Computed values

Ni3FeY4 [I4/mmm, No. 139] by r²SCAN+rVV10 (remark: doubtful: it includes the strain energy of another functional's geometry) => ΔHf -0.11 eV/atom
chalcopyrite copper thiogallate, under uniaxial strain of -0.75% in the [100] direction by PET-OMat-S (machine-learned potential) => average volume per atom 19.1 Å^3/atom; vs expt.: unstrained CuGaS2 (I-42d): volume 18.75 Å³/atom (diffraction)
CaSnCl4 [C2/m] by r²SCAN-L (remark: doubtful: it includes the strain energy of another functional's geometry) => ΔHf -1.83 eV/atom
SeOI2 [P2_1/m, No. 11], at the lattice parameters of SOI2 by HSE06+D3(BJ) => calculated lowest direct bandgap 1.822 eV
AuRh6Cr [P4/mmm, No. 123] by r2SCAN meta-GGA => lowest zone-center optical phonon frequency (negative if imaginary) 104.9 cm⁻¹
ZnPt2Mn [R-3m, No. 166] by DFT (PBEsol) => magnetization M 0.00 μB/atom
AlGa2PAs2 [Imm2, No. 44], (010)-plane biaxial strain: -1% by GFN1-xTB (tight binding) => strain energy 1.767 meV/atom, mean in-plane normal stress in the tension-positive convention -1.263 GPa
Pt2S3Te [C2/m] by rev-vdW-DF2 => DOS near EF (about ±0.4 eV) 0.207 states/eV per atom, ΔE vs. Pm order 5.617 meV/atom